SOGGA11 gives CrVHfN3 [P3m1] an atomic volume of 9.8 Å3/atom.
WC predicts that Sr2Cu2Cr2TeS5 [#6] (same cell size and shape as Ba2Cu2Cr2TeS5) has a magnetic moment of 0.50 μ_B/atom.
PET-OMat-S (machine-learned potential) predicts that Sc4AgGa2In [R-3m] has a lowest optical-branch frequency at the BZ center (negative for an imaginary mode) of 54.05 cm⁻¹.
BEEF-vdW gives TaNbSi3C5 [#156] an atomic volume of 12.0 Å3/atom.
r2SCAN gives Sc3SbIn2F14 [#44] an atomic volume of 15.2 Å3/atom.
HSE06 gives γ-TaNO a calculated direct band gap of 3.595 eV. As measured, it has a smallest direct gap of 2.59 eV (powder, optical).
MACE-MPA-0 (machine-learned potential) gives Hf2Ta5 [#139] a bulk modulus of 150 GPa.
r2SCAN gives NiCuAl4 [#156] ((10-10)-plane biaxial strain: -3%, cell clamped out of plane) an avg. NN distance r_NN of 2.488 angstrom, a d_min(Ni–first shell) of 2.403 angstrom and a distance from nickel to the furthest atom in its first coordination sphere of 2.754 angstrom.